compound & symmetry & case & functional & remark & result & measured \\
\hline
CsGdZnTe3 & Cmcm & - & AM05 & - & μ$_{spin}$(Gd) 6.89 μ_B & - \\
body-centered cubic Nb & - & - & vdW-DF3-opt2 & - & effective isotropic shear modulus μ 24.9 GPa; polycrystalline Young's modulus E 71.4 GPa; polycrystalline Poisson's ratio ν 0.434; elastic modulus C$_{11}$ 254 GPa; elastic modulus C$_{12}$ 142 GPa; elastic modulus C$_{13}$ 142 GPa & shear modulus = 37.7 GPa, Young's modulus = 104.9 GPa (bcc, polycrystal, 298 K), Poisson's ratio = 0.4 (bcc, 298 K), C11 = 252.7 GPa (bcc, single crystal), C12 = 134 GPa (cubic, single crystal, 298 K) \\
InI & Cmcm & - & DFT (PBEsol) & - & low-frequency dielectric constant 40.7 & static permittivity = 26 (orthorhombic, 298 K) \\
hexagonal InGaO3 & P63/mmc & - & SCAN & - & cell length a 3.319 angstrom; cell length c 12.031 angstrom & a = 3.31, c = 12.039 Å (database record of J. Inorg. Nucl. Chem. 30) \\
tetragonal AgGaS$_2$ & - & - & SCAN & - & atomic volume 21.4 Å³ per atom & volume = 21.30 Å³/atom (diffraction) \\
perovskite CoF$_3$Rb & - & - & rev-vdW-DF2 & the highest polar mode's & zone-centre transverse optical phonon frequency 365 cm^-1 & - \\
cubic F$_2$Sr & - & - & revPBE+D3 & - & highest zone-centre mode frequency (LO/TO splitting included) 369 cm^-1; zone-center LO phonon frequency 369 cm^-1 & zone-centre LO phonon = 374 cm⁻¹ (infrared absorption) \\
siderite (CFeO$_3$) & R$\bar{3}$c & - & r2SCAN meta-GGA & - & bulk modulus K 124 GPa & bulk modulus = 117 GPa (calcite structure, powder, 300 K, high-pressure XRD) \\
wurtzite ZnS & P63mc & - & r2SCAN meta-GGA & - & calculated bandgap energy 2.77 eV & band gap = 3.91 eV (2H, 2 K, gap at Gamma) \\
B$_4$W & P6$_3$/mmc & - & rev-vdW-DF2 & - & effective isotropic shear modulus μ 209 GPa; polycrystalline Young's modulus E 507 GPa; polycrystalline Poisson's ratio ν 0.216; elastic modulus C$_{11}$ 557 GPa; elastic modulus C$_{12}$ 123 GPa; elastic modulus C$_{13}$ 105 GPa & - \\
CsCuS$_3$Zr & Cmcm & - & DFT (PBE) & - & atomic volume 24.5 Å³ per atom & - \\
B2 CsI & - & - & r²SCAN+rVV10 & - & E$_f$ -1.80 eV/atom & formation enthalpy = -337 kJ/mol (298 K) \\
Al$_2$Mg$_3$O$_{12}$Si$_3$ & Ia$\bar{3}$d & - & r²SCAN, Reuss's bound at 300 K & - & bulk modulus K 167 GPa & bulk modulus = 171 GPa (pyrope, isothermal, XRD compression) \\
rock salt MgS & Fm$\bar{3}$m & - & HSE06+D3 & - & highest zone-centre mode frequency (LO/TO splitting included) 428 cm^-1; zone-center LO phonon frequency 428 cm^-1 & zone-centre LO phonon = 430 cm⁻¹ (NaCl type) \\
cubic GaMo$_4$S$_8$ & - & - & PBE+U & - & net magnetization 0.38 μ_B/atom & - \\
tetragonal γ-AlLiO$_2$ & - & - & HSE06 hybrid DFT & - & calculated smallest valence-to-conduction band separation at the same k-point 6.54 eV & - \\
B$_3$Cr$_5$ & I4/mcm & - & SCAN & in its own antiferromagnetic order & net magnetization 0.00 μ_B/atom & - \\
CdCsTe$_3$Tm & Cmcm & - & PBE0 & - & atomic volume 37.9 Å³ per atom & volume = 36.54 Å³/atom (293 K, diffraction) \\
NbFeSb & F-43m & - & vdW-DF2 & - & longitudinal sound velocity 5.26 km s⁻¹; transverse sound speed c$_T$ 2.84 km s⁻¹; Θ$_D$ 352 K & Debye temperature = 375 K (polycrystal, calorimetric, C/T vs T² fit below 11 K) \\
chalcopyrite CuGaTe$_2$ & - & on the r2SCAN+rVV10 structure & LC-ωPBE & - & calculated bandgap energy 5.68 eV & band gap = 1.23 eV (chalcopyrite) \\
CsO$_8$Te$_3$Y & R$\bar{3}$ & - & RPBE & - & cell length a 7.573 angstrom; cell length c 30.302 angstrom & a = 7.377, c = 28.933 Å (298 K, diffraction) \\
LiGaO2 & Pna21 & - & revPBE+D3 & - & bulk modulus K 92 GPa & - \\
CoSb3 & Im-3 & - & vdW-DF2 & - & bulk modulus K 60 GPa & bulk modulus = 82 GPa (skutterudite, 298 K, 95% dense) \\
chrysoberyl (Al$_2$BeO$_4$) & - & - & PBEsol, at 300 K with vibrations, on the crystal relaxed again in that & - & atomic volume 8.3 Å³ per atom & volume = 8.14 Å³/atom (diffraction) \\